Simulation summary

1. NaCd2 in Fd-3m: WC density of states within about 0.2 eV of the Fermi level 0.338 states/eV per atom
2. CaLaAuSi3 in Amm2: r2SCAN meta-GGA computed band gap 0.00 eV
3. Na2PtO2 in Immm, ε_biax = -1.2% in the (001) plane: TPSS electron effective mass 0.87 electron masses
4. BAlN2 in P3m1: r2SCAN meta-GGA volume 8.2 Å³ per atom
5. Se in P3_121: r2SCAN+rVV10 electron effective mass 0.21 electron masses
6. In2TeSe, sheet, +1.5% biaxial strain in its plane: HSEsol (remark: doubtful) electron affinity 4.25 eV
7. NaSn3 in Pm-3m, at the lattice parameters of NaPb3: MACE-MPA-0 (machine-learned potential) lowest optical phonon at the zone centre (negative if imaginary) -39.35 cm⁻¹
8. CoAl2 in P-3m1, spins ferromagnetic: DFT (PBEsol) magnetic moment 0.11 μB per atom
9. ordered Ga0.25Al0.75N in Cm: B3LYP computed band gap 5.38 eV; vs experimental value: Ga0.25Al0.75N (alloy, wurtzite, P63mc): band gap = 5.25 eV (film, 300 K, deep-UV photoluminescence)
10. Y2CoP3 in P6/mmm: DFT (PBE) formation energy -0.93 eV per atom
11. BiTaSe4 in P-6m2: WC density of states within about 0.2 eV of the Fermi level 0.750 states/eV per atom
12. hcp Li in P63/mmc, +2.4% biaxial strain in the (11-20) plane: optB88-vdW (remark: without LO-TO splitting) highest zone-center phonon 300 cm⁻¹
13. B3PAsSb in Cm: DFT (PBEsol) hole mass (harmonic mean over directions) 0.252 m_e, shear modulus (Hill average) 119.8 GPa, Young's modulus (Hill average) 277.4 GPa, Poisson's ratio (Hill average) 0.158, Vickers hardness (empirical estimate) 18.09 GPa
14. Ba2AsTaO6 in Fm-3m: DFT-LDA (remark: without LO-TO splitting) highest zone-center phonon 793 cm⁻¹
15. WNbO4 in Cmmm, ε_biax = +3% in the (001) plane: rev-vdW-DF2 volume 12.1 Å³ per atom
16. Ru2NiSi6 in Immm: DFT (PBE) volume 14.4 Å³ per atom